Computed values

orthorhombic PtRuRe2Si2 (Pmn21, orthorhombic), (100) surface plane, 3.9 Å film by DFT-PBE → electronic DOS in a window of about ±0.2 eV centered on the Fermi energy 0.767 states/eV per atom
Na6ZnSn2 (C2/m), (010) surface, 11.0 Å film by DFT-r2SCAN → VBM depth below vacuum 3.15 eV
rhombohedral Si6C5Ge (R3, rhombohedral), neutral silicon vacancy (site 1 of 4), 24-atom cell, from the pure elements by DFT-PBEsol → defect formation enthalpy ΔH_f 5.27 eV
trigonal gallium monotelluride (P-3m1, trigonal), zinc substitutional on gallium, 1 in 18 by DFT-PBE → lattice parameter a 4.088 Å, unit-cell edge length c 7.155 Å, average distance from the impurity site to the 6 nearest atoms 2.925 Å, volume change per atom -0.879 %
InAl2P3, (010) film, about 12 Å thick ({110} on the underlying cubic axes) by DFT-PBE → electron affinity (EA) 4.41 eV
tetragonal TaZrPb2O6 (P4/mmm, tetragonal), nitrogen substitutional on oxygen (next to 2 Ta), 8.33% N by DFT (LDA) → electronic DOS in a window of about ±0.4 eV centered on the Fermi energy 0.316 states/eV per atom
hexagonal yttrium sesquioxide (P-3m1, trigonal), (0001) surface plane, 17.7 Å film by WC → electron affinity (EA) 2.08 eV; vs measured: Y2O3 (Ia-3): electron affinity = 1.84 eV
Si2GeSn (P-4m2), under +2.4% of biaxial strain in the (001) plane by PBEsol0 → calculated maximum bandgap in the neighbourhood of the Fermi energy 1.138 eV, calculated E_gap (HOMO-LUMO) 1.138 eV
orthorhombic diniobium pentoxide (Pmmn, orthorhombic), (010) surface plane, 12.9 Å film by BLYP → calculated band gap 1.39 eV; vs measured: bulk Nb2O5 (phase not stated): band gap = 3.4 eV (approximate)
rhombohedral chromium orthoborate (R-3c, rhombohedral), tin substitutional on chromium, 1 in 8 by DFT-PBEsol → lattice parameter a 4.612 Å, unit-cell edge length c 14.40 Å, average distance from the impurity site to the 6 nearest atoms 2.067 Å, volume change per atom 3.632 %
trigonal Pb3S2Se (P-3m1, trigonal), (10-10) surface plane, 7.3 Å film by RPBE → VBM depth below vacuum 4.96 eV
HfZr2CN2 (P-3m1) by PET-OMat-S (machine-learned potential) → Hill-averaged shear modulus G_H 148.3 GPa, Young's modulus E in the Hill approximation 365.9 GPa, C11 426.9 GPa, C12 128.4 GPa, C13 138.9 GPa, C33 393.6 GPa
monoclinic scandium sesquioxide (C2/m, monoclinic), fluorine substitutional on oxygen (4-fold site), 1 in 18 by DFT-PBEsol (remark: doubtful) → total spin magnetic moment of the cell 0.185 μB, largest local spin magnetic moment μ_spin 0.016 μB
trigonal SiGe (P-3m1, trigonal), bismuth substitutional on germanium (next to 4 Si), 1 in 16 by PET-OMat-S (machine-learned potential) → substitution energy E_sub 1.44 eV
C15 Al2Ca, neutral aluminum vacancy, 24-atom cell, Ca-rich by DFT-PBEsol → defect formation enthalpy ΔH_f 1.00 eV
rhombohedral AlSc3N4 (R-3m, rhombohedral), (11-20) surface plane, 6.2 Å film by rev-vdW-DF2 → VBM depth below vacuum 3.94 eV
Ba4HfZrSn2O12 (I4/mmm) by PBE0 → calculated band gap 4.17 eV
hexagonal indium mononitride, (11-20) surface plane, 3.5 Å film by DFT (LDA) → calculated band gap 1.05 eV; vs measured: bulk InN (P63mc): band gap = 0.7 eV (300 K, direct)
rhombohedral BiSbTe3 (R-3m, rhombohedral) by DFT (LDA) (remark: doubtful: the gap is so narrow that the bands may be crossed or inverted) → calculated min. direct gap 0.033 eV
1T-hafnium(IV) selenide, 2D sheet, 1 layer by optB88-vdW → VBM depth below vacuum 5.86 eV
AlIn3O6 (R3) by DFT (LDA) → volume per atom 11.3 Å^3/atom
HfZrTaVTe8 (P2/m) by PET-OMat-S (machine-learned potential) (remark: doubtful: it includes the strain energy of another functional's geometry) → formation energy per atom -0.55 eV/atom
InBP2 (R3m), (11-20) surface, 5.4 Å film by PET-OMat-S (machine-learned potential) → E_surf 0.14 J m⁻²
L12 PtFe3 (Pm-3m, cubic) by WC → electronic DOS in a window of about ±0.2 eV centered on the Fermi energy 1.195 states/eV per atom, avg. Fermi velocity v_F 3.124 10⁵ m/s, spin polarization near E_F -29.42 %, largest local spin magnetic moment μ_spin 2.578 μB; vs measured: ordered moment = 2.7 μB (Cu3Au type, for Fe, 4.2 K, atomically ordered)
rhombohedral SnCaF6 (R-3, rhombohedral), antimony substitutional on tin, 1 in 4 by DFT-PBE → lattice parameter a 5.911 Å, unit-cell edge length c 14.86 Å, average distance from the impurity site to the 6 nearest atoms 2.052 Å, volume change per atom 0.944 %
orthorhombic HfSnO4 (Cmmm, orthorhombic), (100) surface plane, 10.2 Å film by DFT (LDA) (remark: doubtful: it includes the strain energy of another functional's geometry) → E_surf 1.31 J m⁻²
WC-type molybdenum mononitride (P-6m2, hexagonal) by DFT-PBEsol → volume per atom 9.9 Å^3/atom; vs measured: MoN (P63mc): volume = 10.01 Å³/atom (diffraction)
tantalum(IV) carbide, (110)-oriented film, about 9 Å thick by DFT-PBEsol → lattice parameter a 3.142 Å, b lattice parameter 4.443 Å, mean nearest-neighbour distance 2.159 Å, height difference Δz between the highest and lowest atoms 7.887 Å
orthorhombic GaInN2 (Pmn21, orthorhombic), (100) surface plane, 10.0 Å film by RPBE → VBM depth below vacuum 5.16 eV
tetragonal SnPbCs2BrCl5 (P4/mmm, tetragonal) by PET-OMAD-S (machine-learned potential) → C44 4.72 GPa, frequency of the highest optical mode at Γ in the computed cell 251.1 cm-1
4H-germanium, (0001) surface plane, 20.0 Å film, hydrogen-capped by PET-MAD-S 1.6 (machine-learned potential) → γ (relative to bulk and molecular H2) 0.344 J m⁻²
monoclinic Al2PAs (C2, monoclinic) by PBE0@PBE → calculated band gap 2.56 eV